Computed values

When W3Pb (Pm-3n, #223) (+1.5% (111) biaxial strain) is calculated with mBEEF, the DOS within ~0.2 eV of EF is 0.552 states/eV per atom, the total energy per atom referenced to zero strain is 6.406 meV per atom and the mean in-plane stress (negative in compression) is 4.051 GPa. When Ni5Si (P-62m) (+0.75% uniaxial strain along [11-20]) is calculated with DFT-r2SCAN, the DOS within ~0.2 eV of EF is 1.199 states/eV per atom, the total energy per atom referenced to zero strain is 0.389 meV per atom and the uniaxial stress σ (positive in tension) is 1.632 GPa. We ran r2SCAN-L on CrNi6Sb (P4/mmm, #123) and found that its DOS within ~0.2 eV of EF is 0.915 states/eV per atom, its spin polarization around the Fermi energy is 37.81 % and its max. atomic spin moment ms is 2.247 μ_B. When PtBi (P63/mmc, #194) (fixed PtSb cell) is calculated with AM05, the DOS within ~0.2 eV of EF is 0.435 states/eV per atom. We ran DFT-PBEsol on La4AsP2Se (P2/m, #10) and found that its DOS within ~0.2 eV of EF is 0.280 states/eV per atom. When BaMoSe3 (P63/mmc, #194) (at 1 GPa) is calculated with DFT-PBEsol, the DOS within ~0.2 eV of EF is 0.434 states/eV per atom, the spin polarization around the Fermi energy is 58.52 % and the max. atomic spin moment ms is 1.077 μ_B. We ran DFT-r2SCAN on Mo3Al4 (I4/mmm, #139) and found that its DOS within ~0.2 eV of EF is 0.617 states/eV per atom, its G_Hill is 73.06 GPa, its Hill-averaged Young's modulus is 190.9 GPa, its C11 is 213.1 GPa, its C12 is 163.5 GPa and its C13 is 118.6 GPa. We ran v2-sregTM on Hf3ZrCN2 (R3m, #160) (+3% uniaxial deformation along [11-20]) and found that its DOS within ~0.2 eV of EF is 0.399 states/eV per atom. When V2Pt3 (Cmcm) is calculated with WC, the DOS within ~0.2 eV of EF is 1.014 states/eV per atom. When 4H hexagonal Ag (-1% uniaxial deformation along [0001]) is calculated with DFT-PBEsol, the DOS within ~0.2 eV of EF is 0.271 states/eV per atom and the average Fermi velocity is 13.65 10⁵ m/s. We ran WC on Hf3Zr3PdSb2 (P-62m, #189) (+3% (0001) biaxial strain) and found that its DOS within ~0.2 eV of EF is 0.575 states/eV per atom. When GdAgAl4Ge2 (R-3m, #166) is calculated with DFT-HSE06, the DOS within ~0.2 eV of EF is 0.172 states/eV per atom, the spin polarization around the Fermi energy is 7.59 % and the max. atomic spin moment ms is 7.130 μ_B. We ran LAK on Ti4GeC2P (P-6m2, #187) and found that its DOS within ~0.2 eV of EF is 0.368 states/eV per atom. When Au7Ni (I4/mmm, #139) is calculated with DFT-r2SCAN, the DOS within ~0.2 eV of EF is 0.407 states/eV per atom. When InNbS3 (P21/m, #11) (+1% (100) biaxial strain) is calculated with r2SCAN-L, the DOS within ~0.2 eV of EF is 0.211 states/eV per atom. When Y4Rh3Pt (P4/mmm, #123) is calculated with DFT (LDA), the DOS within ~0.2 eV of EF is 0.517 states/eV per atom. We ran DFT-PBEsol on Ta2CrRu (Fm-3m, #225) and found that its DOS within ~0.2 eV of EF is 0.303 states/eV per atom and its average Fermi velocity is 4.714 10⁵ m/s. We ran DFT-HSE06 on SrMnGe (P4/nmm, #129) and found that its DOS within ~0.2 eV of EF is 0.359 states/eV per atom, its spin polarization around the Fermi energy is 10.62 % and its max. atomic spin moment ms is 3.941 μ_B. In the lab, it shows an ordered moment of 3.29 μB (powder, for Mn, neutron diffraction). We ran SOGGA on LaNi4Ge (Cmmm, #65) and found that its DOS within ~0.2 eV of EF is 0.662 states/eV per atom. When Hf6VSb2 (P-62m, #189) is calculated with rev-vdW-DF2, the DOS within ~0.2 eV of EF is 0.789 states/eV per atom. We ran DFT-HSE06 on GeSb (R3m, #160) and found that its DOS within ~0.2 eV of EF is 0.046 states/eV per atom. When Ni7Ge (P-6m2, #187) (+1.2% (0001) biaxial strain) is calculated with HISS (remark: doubtful: the cell isn't fully relaxed), the DOS within ~0.2 eV of EF is 0.211 states/eV per atom, the spin polarization around the Fermi energy is -1.28 %, the max. atomic spin moment ms is 0.846 μ_B, the total energy per atom referenced to zero strain is -78.31 meV per atom and the mean in-plane stress (negative in compression) is 4.585 GPa. We ran OFR2 on MoSn2S4Se2 (C2/m) (+2% biaxial strain in the (001) plane) and found that its DOS within ~0.2 eV of EF is 0.346 states/eV per atom, its spin polarization around the Fermi energy is 61.19 % and its max. atomic spin moment ms is 1.525 μ_B. When Ge2Ga2S5 (P-3m1) is calculated with rev-vdW-DF2, the DOS within ~0.2 eV of EF is 0.101 states/eV per atom.